RbLiO6 (space group C2/m, No. 12) / GGA-PBEsol / volume: 13.9 Å³/atom
ScZrZn2 (space group P4/mmm, No. 123) / r²SCAN+SOC / volume: 18.4 Å³/atom
Ba2RhNbO6 (space group Fm-3m, No. 225) / PET-OMAD-S (machine-learned potential) / volume: 13.0 Å³/atom
TiMnRhGe (space group F-43m, No. 216) / vdW-DF3-opt2 / volume: 13.0 Å³/atom
Mg4LaZn (space group P4/mmm, No. 123) / r²SCAN / volume: 23.4 Å³/atom
rhombohedral Al4C3 (space group R-3m), -1.5% biaxial strain in the (11-20) plane / GGA-PBEsol / volume: 11.2 Å³/atom; vs measured: unstrained Al4C3 (R-3m): volume = 11.42 Å³/atom (diffraction)
HfTi2SSe5 (space group P3m1, No. 156) / rVV10 / volume: 23.1 Å³/atom
AgSO4 (space group P-1) / PET-OMAD-S (machine-learned potential) / volume: 14.0 Å³/atom
HgZnSeS (space group Cc, No. 9), -2.4% uniaxial deformation along [010] / MACE-MPA-0 (machine-learned potential) / volume: 24.9 Å³/atom
InGa2AlSb2As2 (space group Cm) / r²SCAN / volume: 27.2 Å³/atom
ScRu2GeP (space group I4mm, No. 107) / HSE06 / volume: 15.5 Å³/atom
tetragonal YNbO4 (space group I41/a, No. 88) / r²SCAN / volume: 12.4 Å³/atom; vs measured: YNbO4 (C2/c): volume = 12.22 Å³/atom (diffraction)
Ga2AlAsSb2 (space group P3m1, No. 156), +0.75% uniaxial deformation along [0001] / LDA / volume: 26.4 Å³/atom
Ag2HgGeSe2Te2 (space group Fmm2), -1.5% uniaxial strain along [100] / r²SCAN+D3(BJ)-ATM / volume: 28.9 Å³/atom
LiMgHgP (space group F-43m, No. 216) / r²SCAN / volume: 18.1 Å³/atom
BeHg2TeSe2 (space group Cmc21, No. 36) / HISS / volume: 26.0 Å³/atom
SnSi3 (space group Cm, No. 8) / PET-OMAD-S (machine-learned potential) / volume: 23.3 Å³/atom
Ru2CuPtO8 (space group Immm, No. 71), -0.5% (100) biaxial strain / PET-OMat-S (machine-learned potential) / volume: 10.6 Å³/atom
Mg2CdHg4S7 (space group R3m, No. 160) / r²SCAN-L / volume: 25.2 Å³/atom
Ga2Al2As2PSb (space group P2, No. 3) / r²SCAN / volume: 23.7 Å³/atom
CdMgSSe (space group R3m), -1.5% biaxial strain in the (0001) plane / PET-OMat-S+D3(BJ) (machine-learned potential) / volume: 25.0 Å³/atom
In2Ge2Ga2Te3Se3 (space group Amm2, No. 38) / GGA-PBEsol / volume: 24.6 Å³/atom
CaIn2Ga2 (space group P-3m1, No. 164) / SCAN / volume: 24.9 Å³/atom
WO2 (space group Fm-3m), -0.5% biaxial strain in the (001) plane / LDA / volume: 9.6 Å³/atom; vs measured: unstrained WO2 (P21/c): volume = 11.09 Å³/atom (diffraction)